Calculated properties

We ran hybrid DFT (HSE06) on VIr2Te3Se3 (Cm) and found that its magnetic moment per atom is 0.20 μB/atom. We ran HSE12s on a (100)-oriented SrIrCoB2 surface (I-4m2) (3.7 Å film) (remark: doubtful) and found that its DOS near E_F (about ±0.2 eV) is 0.443 states/eV per atom. When a (100)-oriented SnGe2 surface (C2/m) (6.3 Å film, hydrogen-capped) is calculated with PBEsol+D3(BJ), the E_vac − E_VBM is 4.50 eV. We ran r2SCAN-L on the point defect Ga_Co (next to 1 Cu, 1 In and 6 Sb) in In3Cu2Co2Sb3 (P3m1) (1 in 6) and found that its DOS near E_F (about ±0.4 eV) is 0.490 states/eV per atom. When TiNbAl2 (P4/mmm) is calculated with DFT (r2SCAN), the calculated bandgap energy is 0.00 eV. When the neutral point defect Va_W (site 2 of 3) in ordered Ta0.2Nb0.8W (P4/mmm) (40-atom cell) is calculated with DFT (r2SCAN), the DOS near E_F (about ±0.4 eV) is 0.752 states/eV per atom. We ran optPBE-vdW on Rb2MoCl4Br2 (I4/mmm) and found that its DOS near E_F (about ±0.4 eV) is 0.420 states/eV per atom, its spin polarization ratio near the Fermi energy is 99.71 % and its highest spin moment of any atom is 1.639 Bohr magnetons. We ran DFT (r2SCAN) on HfVN2 (P4/mmm) and found that its calculated density is 10.35 g/cm^3, its ⟨d_NN⟩ is 2.177 Å, its mean interatomic distance between hafnium and its 6 nearest neighbouring atoms is 2.177 Å and its mean interatomic distance between vanadium and its 6 nearest neighbouring atoms is 2.177 Å. When a (010)-oriented KTaO3 surface (C2/c) (10.6 Å film) is calculated with HISS, the calculated lowest direct band-gap energy E_dir is 5.542 eV. As measured, bulk KTaO3 (Pm-3m) has a smallest direct gap of 4.35 eV (single crystal, spectroscopic ellipsometry). We ran DFT (r2SCAN) on the point defect Zn_Mg (site 1 of 2) in ordered Mg0.5Hg0.5S (P1) (1 in 8) and found that its substitutional energy is 1.39 eV. When a (100)-oriented VCoNi2Si5 surface (Imm2) (7.6 Å film) is calculated with hybrid DFT (HSE06), the calculated bandgap energy is 0.00 eV. When the point defect In_Ir in Sc2IrAg (P4/mmm) (1 in 8) is calculated with hybrid DFT (HSE06), the DOS near E_F (about ±0.4 eV) is 0.469 states/eV per atom. When the point defect Ga_Al (13-fold site) in TiFe2Al5 (I4/mmm) (1 in 20) is calculated with PBEsol+DMFT (remark: doubtful: the cells may differ in a second way, such as a distortion that only some of them made, so their differences needn't come from the stated change), the largest paramagnetic-state d-shell local moment at long times is 1.689 Bohr magnetons and the maximum instantaneous local moment of a d shell is 2.208 Bohr magnetons. When ZrIr2In (I4/mmm) is calculated with v2-sregTM, the DOS near E_F (about ±0.2 eV) is 0.248 states/eV per atom and the mean Fermi speed is 8.115 10⁵ m/s. We ran hybrid DFT (HSE06) on a thin film exposing the (100) face of SrMg2Ag4 (about 11 Å thick (on the ordered crystal's own axes)) and found that its calculated bandgap energy is 0.00 eV. We ran optB88-vdW on Sn5Te6 (C2/m) and found that its DOS near E_F (about ±0.4 eV) is 0.532 states/eV per atom.